Compound; Space group; Case; Method; Result; lab value
Cd2 Hg1 Mg1 Se4; Pmm2; -; DFT (PBE); mean atomic volume 29.3 Å³/atom; -
L12 Pt3In; Pm-3m; -; DFT (PBE); "ρ_0λ averaged over transport directions 9.797 10⁻¹⁶ Ω m²; Poisson's ratio (Hill) 0.352; longitudinal wave speed c_L in a polycrystal 4.023 km/s; transverse acoustic velocity v_T in polycrystalline form 1.921 km/s; Debye temperature Θ_D from the average sound velocity 252.2 K"; Debye temperature 272 K (Cu3Au type, calorimetric, extrapolated to 0 K)
Ba1 O6 Pb1 Ti2; Amm2; uniaxial [001] strain of +0.8%; DFT (PBEsol); "longest Ba–neighbour distance in the first coordination sphere 2.956 angstrom; average transverse strain -0.110 %"; -
Ge4 Ni1 Pt2 Ru1; Pm; -4.5% uniaxial deformation along [010], cell otherwise fixed; DFT (PBEsol); "density of electronic states g(E) within roughly 0.2 eV on either side of the Fermi level 0.438 states/eV per atom; strain energy per atom 18.49 meV/atom; uniaxial normal stress (compression negative) -8.515 GPa"; -
Ge5 Si3; P3m1; P = 4 GPa; GFN1-xTB (tight binding); mean atomic volume 22.3 Å³/atom; -
As1 Bi1 Mn1 Rh1; P3m1; -; DFT (PBE); "density of electronic states g(E) within roughly 0.2 eV on either side of the Fermi level 0.576 states/eV per atom; ⟨v_F⟩ 4.415 10⁵ m/s; spin polarisation in the vicinity of the Fermi level 7.95 %; maximum spin magnetic moment on a single atom 3.688 Bohr magnetons"; -
Ni1 Pt7; P2/m; (001) biaxial strain, ε = -2%; DFT (PBEsol); "longest Ni–neighbour distance in the first coordination sphere 2.724 angstrom; (001) out-of-plane strain 2.100 %"; -
Cu; Fm-3m; -; DFT (PBEsol); mean atomic volume 11.3 Å³/atom; volume 11.50 Å³/atom (diffraction)